Within r2SCAN+rVV10, In3Se (space group R-3m, no. 166) is found to have a bulk modulus of 42 GPa. Within r2SCAN+rVV10, BaZn(BO3)F (space group P-6, no. 174) is found to have a bulk modulus of 97 GPa. FeUO4 (space group Pca21) was studied in r2SCAN+U, where its ΔEf equals -2.62 eV atom⁻¹. As measured, FeUO4 (Pbcn) has a formation enthalpy of -1600 kJ/mol (powder, oxide melt solution calorimetry). Ca16Mg7MnBi16 (space group P1) was studied in r2SCAN+rVV10 (remark: the magnetic order is undecided), where its maximum local magnetic moment equals 4.34 Bohr magnetons, its μ_0M_s equals 0.00 T and its ferromagnetic stabilization energy relative to the lowest competing magnetic order equals -1 meV per magnetic atom. CaO (spin-restricted) was studied in DFT-r2SCAN, where its ρ_calc equals 3.38 g/cm^3 and its cohesive energy Ec equals 5.68 eV atom⁻¹. Experimentally, CaO (Fm-3m) has a density of 3.35 g/cm³ (theoretical (fully dense)). Experimentally, CaO (cubic, Fm-3m) has a cohesive energy of 5.5 eV per atom (atomization enthalpy at 298 K, thermochemical cycle). Within DFT-HSE06, CuIn3Se5 (space group C2221, no. 20) is found to have a ΔEf of -0.62 eV atom⁻¹. Within DFT-r2SCAN, the (20-3) surface of Sc5O7 (space group C2/m) is found to have a surface energy of 1.13 J m⁻². Nb2Ni5 (space group Ibam, no. 72) was studied in DFT-r2SCAN, where its bulk modulus equals 225 GPa. the ZrTi2 (10-11) surface (space group P6/mmm, no. 191) was studied in r2SCAN+rVV10, where its vacuum work function equals 4.03 eV. the Lu(SH)S (010) surface (space group Cmc21, no. 36) was studied in r2SCAN+rVV10, where its IP equals 6.48 eV. Within G0W0@r2SCAN (with r2SCAN's spin-orbit coupling added), Sb4Te3S3 (space group Pmc21, no. 26) is found to have a minimum vertical band gap from one-shot GW with spin-orbit coupling of 0.60 eV and a smallest vertical gap minus band gap by single-shot GW including spin-orbit effects of 0.11 eV. Within r2SCAN+rVV10, YZrRu2 (space group P4/mmm) is found to have a calculated energy band gap of 0.00 eV. Within DFT-r2SCAN, Mg2WPd9 (space group P4/mmm, no. 123) is found to have a ΔEf of -0.34 eV atom⁻¹. The (001) surface of Sc5Ni4Ge6 (space group Immm) (no spin) was studied in r2SCAN+rVV10, where its surface energy equals 1.89 J m⁻². CrPt8 (space group I4/mmm, no. 139) was studied in DFT-r2SCAN, where its maximum local magnetic moment equals 2.92 Bohr magnetons, its μ_0M_s equals 0.20 T, its Fermi-level spin polarization magnitude equals 37 % and its ferromagnetic stabilization energy relative to the lowest competing magnetic order equals 37 meV per magnetic atom. SmZnPO (space group R-3m, no. 166) was studied in DFT-HSE06 (remark: 4f levels left out), where its calculated smallest direct gap equals 2.18 eV and its calculated electronic band gap Eg with SOC included equals 1.99 eV. Within r2SCAN+rVV10, the Hf2ZrN4 (001) surface (space group Cmcm, no. 63) (remark: about 1.1 eV less on a face of like energy) is found to have a semilocal EA of 4.93 eV and a depth of the valence band maximum below the vacuum level in semilocal DFT of 5.13 eV. Y3Si3O10F (space group P21/c, no. 14) was studied in DFT-HSE06, where its calculated smallest direct gap equals 7.07 eV. Ni40Si16C (space group C2/m, no. 12) (spin-restricted) was studied in DFT-r2SCAN, where its calculated energy band gap equals 0.00 eV. TaFePt2 (space group I4/mmm, no. 139) was studied in DFT-r2SCAN, where its net magnetic moment μ equals 0.66 Bohr magnetons per atom. Within DFT-r2SCAN, the (01-12) surface of ThAl4C4 (space group P-3m1) is found to have a surface energy of 1.12 J m⁻². InTaSe2 (space group P-6m2, no. 187) was studied in r2SCAN+rVV10 (remark: with most of the surface rearranged), where its elongation of the Wulff shape equals 1, its flatness of the minimum-surface-energy crystal shape equals 1.91, its average surface energy γ_avg of the Wulff particle equals 0.614 J m⁻² and its nanoparticle formation energy (size 5 nm) equals -0.623 eV atom⁻¹. the SrPdIn2 (010) surface (space group Cmcm, no. 63) was studied in DFT-r2SCAN, where its vacuum work function equals 2.62 eV. monoclinic K2SnBr6 was studied in r2SCAN+rVV10, where its volume equals 32.0 A^3/atom. A15 Ta3Sb was studied in DFT-r2SCAN, where its volume equals 18.3 A^3/atom. In the lab, Ta3Sb (Pm-3n) shows a volume of 18.24 Å³/atom (diffraction). the Mo2OsB2 (221) surface (space group Pnnm, no. 58) was studied in RPBE, where its energy of oxygen adsorption with the revised Perdew–Burke–Ernzerhof (RPBE) functional equals -0.81 eV, its energy of carbon adsorption with the revised Perdew–Burke–Ernzerhof (RPBE) functional equals 0.63 eV and its RPBE adsorption energy of C relative to that of O equals 1.437 eV. Within DFT-HSE06, Gd6WO12 (space group R-3, no. 148) is found to have a calculated smallest direct gap of 4.42 eV and a calculated electronic band gap Eg with SOC included of 4.23 eV. Within the study of adsorption in HSE06 (starting from r2SCAN's structures), the TiRhAs (210) surface (space group Pnma, no. 62) is found to have an adsorption energy E_ads of H at the HSE06 level of -0.73 eV, a CO adsorption energy (HSE06) of -1.828 eV and a ΔE_ads(H) − ΔE_ads(CO) (HSE06) of 1.09 eV. Within DFT-r2SCAN, Cu4Ag (space group I4/m, no. 87) is found to have a ΔEf of 0.09 eV atom⁻¹. Er5Sc2Pd2Te2 (space group Imm2) was studied in DFT-r2SCAN (remark: 4f moments left out), where its net magnetic moment μ equals 0.00 Bohr magnetons per atom. AgHg2BS4 (space group I-4, no. 82) was studied in r2SCAN+rVV10, where its ΔEf equals -0.26 eV atom⁻¹. MgGeAs2 (space group I-42d, no. 122) was studied in DFT-r2SCAN, where its volume equals 24.7 A^3/atom.